Simulation summary

Experimentally, C8H12O4 (P-1) at ambient pressure has a volume of 8.54 Å³/atom (298 K, diffraction).
Task: estimate the r2SCAN+D3(BJ) result for C8H12O4 in P-1 (at 6 GPa).
Answer: average volume per atom 6.6 Å^3/atom

Task: estimate the DFT-HSE06 result for MgCdS2 in P3m1.
Answer: average volume per atom 24.1 Å^3/atom

Task: estimate the DFT-PBEsol result for WMnPd4 in P4/mmm (remark: not the ground state).
Answer: average volume per atom 14.5 Å^3/atom

Q: What does DFT-r2SCAN give for Sr3Pb2O7 in Cmcm?
A: The average volume per atom is 15.7 Å^3/atom.

Q: What does rSCAN give for MgRhNiIn in F-43m?
A: The average volume per atom is 15.0 Å^3/atom.

Q: What does DFT-r2SCAN give for Ga2Al4P3Sb3 in P-4m2 (P-4m2 ordering, 22% unlike pairs)?
A: The average volume per atom is 24.6 Å^3/atom.

Q: What does rev-vdW-DF2 give for Re3Se2Te4 in P3m1?
A: The average volume per atom is 24.7 Å^3/atom.

Task: estimate the DFT-PBEsol result for CoCuAl2 in I4/mmm (under uniaxial strain of +1% in the [110] direction).
Answer: average volume per atom 12.1 Å^3/atom

Experiment gives unstrained IrSn2 (Fm-3m) a volume of 21.22 Å³/atom (diffraction).
Q: What does DFT-PBEsol give for IrSn2 in Fm-3m (+0.75% equibiaxial strain in (110))?
A: The average volume per atom is 21.3 Å^3/atom.

Task: estimate the r2SCAN+rVV10 result for GeSiC in P-3m1 (-1.2% biaxial strain in the (0001) plane).
Answer: average volume per atom 14.4 Å^3/atom

Q: What does DFT-PBEsol give for LaAl4ScO9 in Cm?
A: The average volume per atom is 10.6 Å^3/atom.

Task: estimate the SevenNet-0+D3(BJ) (machine-learned potential) result for Mg2Sb2O7 in P-1 (remark: doubtful).
Answer: average volume per atom 12.4 Å^3/atom